First-principles data

According to HSE06+D3, zinc-blende beryllium selenide (#216) has a cell volume per atom of 16 Å³ per atom.
In experiments on Yb (Fm-3m), a = 5.46 Å (fcc, 298 K). According to vdW-DF3-opt2, cubic ytterbium (Yb) (#225) has a lattice parameter a of 5.088 angstrom.
In experiments on CaO (Fm-3m), the formation enthalpy is -634.3 kJ/mol (rock-salt, 298 K). At the PBEsol level, rock-salt calcia shows a ΔEf of -3.1 eV per atom.
In experiments on Tl3VS4 (I-43m), the band gap is 1.8 eV. According to HSE06+D3, cubic thallium vanadium sulfide (Tl₃VS₄) (#217) has a calculated smallest direct gap of 2.73 eV.
According to HSE06+D3, L21 Pd₂TiSn has a net magnetic moment μ of 0.0 μB per atom.
Measurements on La2Zr2O7 (Fd-3m) find a = 10.774 Å (pyrochlore, powder XRD). At the optB88-vdW level, pyrochlore-type lanthanum zirconium oxide shows a lattice parameter a of 10.833 angstrom.
Measurements on NaBa2Cu3S5 (C2/m) find a volume of 21.12 Å³/atom (150 K, diffraction). According to HSEsol, monoclinic NaBa₂Cu₃S₅ (#12) has a cell volume per atom of 21 Å³ per atom.
In experiments on Ba2TiO4 (P21/c), the formation enthalpy is -2243 kJ/mol. At the HSE06+D3 level, monoclinic dibarium titanate shows a ΔEf of -3.2 eV per atom.
According to PBE+D3, hexagonal Ba₃ZnSb₂O₉ (#194) has a calculated energy gap of 2.2 eV.
In the lab, BaSn2S5 (Pccn) shows a volume of 25.21 Å³/atom (293 K, diffraction). At the vdW-DF2 level, orthorhombic BaSn₂S₅ (#56) shows a cell volume per atom of 28 Å³ per atom.
According to HSE06+D3, NiCO3 (R-3c) (remark: D3 may have made this false; in its own antiferromagnetic order) has a net magnetic moment μ of 0.0 μB per atom.
According to rVV10, β-sulfate of potash has a calculated smallest direct gap of 5.21 eV.